AgGa3 [Cmmm] was studied in DFT-PBEsol, where its atomic volume equals 17.1 Å3/atom.

Within DFT-PBEsol, B3N2As [Imm2] is found to have an atomic volume of 8.1 Å3/atom.

Within PET-MAD-S 1.6 (machine-learned potential), Ga3AlN2Sb2 [Cmm2] is found to have an atomic volume of 18.4 Å3/atom.

Cs3La3Si2Cl4 [Cc] was studied in DFT-PBE, where its atomic volume equals 39.2 Å3/atom.

BaV2O4 [Pca2_1] was studied in PBE+U, where its atomic volume equals 13.8 Å3/atom.

In2Ga2SeTe3 [Pmm2] (under 3 GPa pressure) was studied in DFT-PBEsol, where its atomic volume equals 24.6 Å3/atom.

TaWMo2N4 [P3m1] was studied in DFT-PBEsol, where its atomic volume equals 11.9 Å3/atom.

SrCaRu2O6 [I-42m] was studied in DFT-PBE, where its atomic volume equals 12.1 Å3/atom.

Cs3Bi [Fm-3m] was studied in DFT-r2SCAN, where its atomic volume equals 51.5 Å3/atom.

Ag3Zn [Pm-3m] was studied in DFT-PBEsol, where its atomic volume equals 16.0 Å3/atom.

Within DFT-PBE, zincblende AlSb is found to have an atomic volume of 30.3 Å3/atom. Experiment gives AlSb (F-43m) a volume of 28.86 Å³/atom (diffraction).

ZrNb3Si4 [Pmm2] was studied in PET-MAD-S 1.6 (machine-learned potential), where its atomic volume equals 16.6 Å3/atom.